Computed values

LiAlSnS₄ (No. 82)
functional: rev-vdW-DF2
volume per atom: 22.8 A^3/atom

Pr₂Nd₃Se₆ (No. 12)
functional: rev-vdW-DF2
volume per atom: 28.5 A^3/atom

Zn3Ga2Se6 (Cm)
functional: hybrid DFT (HSE06)
volume per atom: 24.3 A^3/atom

ordered InAs₀.₅P₀.₅ (No. 115)
functional: DFT (r2SCAN)
volume per atom: 27.1 A^3/atom

ludwigite-type Cu₂GaO₂(BO₃)
functional: r2SCANh
volume per atom: 9.5 A^3/atom

InAsSe (No. 62)
functional: r2SCAN+rVV10
volume per atom: 26.8 A^3/atom

Bi₂OSe₂ (No. 129)
functional: vdW-DF-cx
volume per atom: 23.8 A^3/atom

Bi3InS6 (R3m)
functional: optB86b-vdW
volume per atom: 25.2 A^3/atom

CaNdB₁₂ (No. 225)
functional: DFT (r2SCAN)
volume per atom: 10.1 A^3/atom

Ca2PbO4 (Pbam)
functional: r2SCAN+rVV10
volume per atom: 13.7 A^3/atom
measured: volume = 13.73 Å³/atom (diffraction)

clinopyroxene CaFeSi₂O₆
functional: DFT (r2SCAN)
volume per atom: 11.2 A^3/atom
measured: volume = 11.25 Å³/atom (diffraction)

MgHgCd2Se4 (I-42m)
functional: DFT (r2SCAN)
volume per atom: 28.3 A^3/atom

YCu₆O₈I (No. 225)
functional: DFT (r2SCAN)
volume per atom: 12.3 A^3/atom

YSiH (Cmcm)
functional: DFT (r2SCAN)
volume per atom: 15.0 A^3/atom

CaCu₂O₃ (No. 65)
functional: r2SCAN+U
volume per atom: 11.9 A^3/atom

Nb₅Se₄ (No. 87)
functional: DFT (r2SCAN)
volume per atom: 18.9 A^3/atom

Hf₃Ta₂B₆ (No. 65)
functional: DFT (r2SCAN)
volume per atom: 11.4 A^3/atom

U2RuC2 (I4/mmm)
functional: DFT (r2SCAN)
volume per atom: 14.9 A^3/atom

HfZr₂N (No. 36)
functional: DFT (r2SCAN)
volume per atom: 17.9 A^3/atom

BaSr₁₁Al₄O₁₆F₄ (No. 89)
functional: r2SCAN+rVV10
volume per atom: 14.1 A^3/atom

Zr₃Ni₃Sb₄ (No. 220)
functional: hybrid DFT (HSE06)
volume per atom: 18.5 A^3/atom
measured: volume = 18.60 Å³/atom (295 K, diffraction)

Sr₃Ge₂O₇ (No. 139)
functional: DFT (r2SCAN)
volume per atom: 12.1 A^3/atom

Ca₂La₂MgTi₃O₁₂ (No. 1)
functional: hybrid DFT (HSE06)
volume per atom: 11.7 A^3/atom

ZnAl2 (P-3m1)
functional: rev-vdW-DF2
volume per atom: 16.0 A^3/atom

BaPdO3 (Pm-3m)
functional: DFT (r2SCAN)
volume per atom: 13.4 A^3/atom

LiTa2Se4 (P-3m1)
functional: r2SCAN+rVV10
volume per atom: 19.6 A^3/atom

Ti₈C₃N₄ (No. 12)
functional: DFT (r2SCAN)
volume per atom: 10.4 A^3/atom

TaNb₂C₃ (No. 12)
functional: DFT (r2SCAN)
volume per atom: 11.2 A^3/atom

cubic titanium trialuminide
functional: DFT (r2SCAN)
volume per atom: 15.5 A^3/atom

ScZr₃ (No. 221)
functional: DFT (PBEsol)
volume per atom: 22.3 A^3/atom

MgTi₅N₆ (No. 12)
functional: DFT (r2SCAN)
volume per atom: 9.5 A^3/atom

Sc₃Hf₂N₄ (No. 12)
functional: DFT (r2SCAN)
volume per atom: 12.8 A^3/atom